Calculated properties

BEEF-vdW run on Na2AgAsO4 [I-4, tetragonal] finished: theoretical smallest direct gap = 1.670 eV
PBEsol run on LiScO2 (lithium scandate) [I-42d, tetragonal] finished: theoretical smallest direct gap = 4.816 eV
PBEsol0+SOC run on Cu2In2STe3 [C2, monoclinic] finished: theoretical smallest direct gap = 1.461 eV
mBEEF run on NaAl2S3I [Cm] (remark: doubtful: the cell may not be fully relaxed) finished: theoretical smallest direct gap = 3.265 eV
rev-vdW-DF2 run on NaGaSeTe [I212121, orthorhombic] finished: theoretical smallest direct gap = 1.496 eV
TASK run on Sr4Sb2O [I4mm, tetragonal] finished: theoretical smallest direct gap = 2.134 eV
r2SCAN run on Sr3PbO4 [Amm2, orthorhombic] finished: theoretical smallest direct gap = 2.332 eV
HSE06 run on HfZrS2Se2 [C2/m, monoclinic] finished: theoretical smallest direct gap = 1.156 eV
B3PW91 run on Al2SeS [P2/m, monoclinic] finished: theoretical smallest direct gap = 2.862 eV
DD-RSH-CAM run on Tl3TaSe4 (thallium tantalum selenide) [I-43m, cubic] finished: theoretical smallest direct gap = 2.793 eV
optB88-vdW run on HfSn2S4Se2 [Cm, monoclinic], +1.2% biaxial strain in the (001) plane finished: theoretical smallest direct gap = 0.705 eV
PBEsol run on BaTiF6 (barium hexafluorotitanate) [Fm-3m, cubic] finished: theoretical smallest direct gap = 5.037 eV
HSE06 run on Sr2TeH2 [I4/mmm, tetragonal], on the lattice of Ca2TeH2 finished: theoretical smallest direct gap = 2.523 eV
HISS run on Cu4SnSiS6 [Cm, monoclinic] finished: theoretical smallest direct gap = 2.203 eV; vs observed: Cu2Sn0.5Si0.5S3 (alloy, Cc): band gap = 1.4 eV
PBE0 run on CdO (cadmium oxide) [R3m, rhombohedral] finished: theoretical smallest direct gap = 1.742 eV; vs observed: CdO (Fm-3m): smallest direct gap = 2.28 eV
r2SCAN50 run on Ba3Sc2Cu2O5S2 [I4/mmm], -0.75% uniaxial strain along [001] finished: theoretical smallest direct gap = 5.898 eV; vs observed: unstrained Ba3Sc2Cu2O5S2 (I4/mmm): band gap = 3.24 eV (powder, diffuse reflectance)